Crystal, Space group, System, Method, Mean atomic volume [Å3/atom], experimental value
Au2CdSiSeTe3, #1, -, PET-MAD-S 1.6 (machine-learned potential), 30.7, -
PdAl2, #225, -1% biaxial strain parallel to (110), r2SCAN-L, 17.1, -
Sc4TaNbCo6, I4/mmm, -, r²SCAN, 15.2, -
CaMoO3, I4/mcm, -, PBEsol, 11.7, CaMoO3 (Pnma): volume = 11.84 Å³/atom (diffraction)
ScAgZrSe4, #74, -, PET-OMat-S (machine-learned potential), 25.7, -
aluminium, #223, -, HSE06, 16.7, Al (Fm-3m): volume = 16.60 Å³/atom (diffraction)
Sn6NO, #148, -, PBEsol, 21.1, -
Y3Pd4As4, #71, -, PET-OMat-S (machine-learned potential), 19.8, -
Sn3ZnSe4, #166, -, HSE06, 25.1, -
ZrSn5Ga2O2, #38, -, PBEsol, 20.1, -
S, P21/c, -, rev-vdW-DF2, 23.9, volume = 24.41 Å³/atom (diffraction)
Nb7Pt, #139, -, PBEsol, 17.1, -
BiMoN3, #40, -1% axial strain in the [100] direction, r²SCAN, 15.6, -
MoO3, Cmcm, -, rVV10, 12.8, MoO3 (Pnma): volume = 12.69 Å³/atom (diffraction)
AlGaS2Te, #78, -, PET-MAD-S 1.6 (machine-learned potential), 25.8, -
WMoS2Te2, #160, -, r2SCAN+D3(BJ), 21.5, -
AgCu2Bi4, #166, at 6 GPa, r²SCAN, 22.9, -
KRuO3, #14, -, PBEsol, 19.6, -
SrIrPd, #74, -, HSE06, 19.6, -
Ba4MgZn3Ge4, Imm2, -, SevenNet-0 (machine-learned potential), 29.2, -
HfScZn4, #186, -, r²SCAN, 16.3, -
ScGaAl2O6, #164, -1.5% axial strain in the [0001] direction, PBEsol, 9.9, -
LuInSc2Tl4Se8, #12, at 0.5 GPa, PBEsol, 25.6, -
Ni3CuO, #221, -, PET-OMat-S (machine-learned potential), 11.6, -